Simulation summary

At the optB88-vdW level, Ga₂Ta₃(100) (space group P4/mbm, No. 127) (slab thickness = 10.2 Å) shows a work function Φ of 4.2 eV. According to WC, a sheet of NbS2 (space group P63/mmc) (1 layer) has a work function Φ of 6.2 eV. At the PBEsol level, HfNi₂Si₂(100) (space group I4/mmm, No. 139) (slab thickness = 3.8 Å) shows a work function Φ of 4.3 eV. According to r2SCAN, the (111) surface of CuAl3 (space group Pm-3m) (4.5 Å film) has a work function Φ of 4.3 eV. At the PBEsol level, Ag₂CuSn(100) (space group Pmn2₁, No. 31) (slab thickness = 4.7 Å) shows a work function Φ of 4.6 eV. At the PBE level, the (110) surface of PtNiAl2 (space group Pmmm) (10.6 Å film) shows a work function Φ of 4.8 eV. According to r2SCAN, TaRu₃(111) (space group Pm3̄m, No. 221) (slab thickness = 4.5 Å) has a work function Φ of 4.7 eV. According to PBEsol, the (11-20) surface of Ge3C (space group P-6m2) (3.6 Å film) has a work function Φ of 4.7 eV. According to WC, Pt₂Al₉(001) (space group P2₁/c, No. 14) (slab thickness = 13.2 Å) has a work function Φ of 4.2 eV. At the r²SCAN+rVV10 level, ThNiIn(101̄0) (space group P6̄2m, No. 189) (slab thickness = 6.3 Å) shows a work function Φ of 3.1 eV. According to PBE, TiTaAl₄(010) (space group Amm2, No. 38) (slab thickness = 7.8 Å) has a work function Φ of 4.3 eV. According to PBEsol, ZnFeTe₂(112̄0) (space group P3̄m1, No. 164) (slab thickness = 8.3 Å) (remark: doubtful) has a work function Φ of 4.5 eV. According to LDA, a sheet of niobium diselenide (space group P6₃/mmc, No. 194) (2 layers thick) has a work function Φ of 5.8 eV. As measured, NbSe2 (P63/mmc) has a work function of 5.9 eV. At the LDA level, TiCoNiSi₂(100) (space group I4̄m2, No. 119) (slab thickness = 5.4 Å) shows a work function Φ of 4.7 eV. At the r2SCAN level, cadmium substituting for antimony (CdSb) (site 1 of 3) in a sheet of BiSb₃Se₆ (substituted fraction x = 1/6) (remark: doubtful) shows a work function Φ of 5.7 eV. According to rev-vdW-DF2, a sheet of HfSnSe₂Te₂ (space group Pm, No. 6) (1 ML) (remark: doubtful) has a work function Φ of 5.6 eV.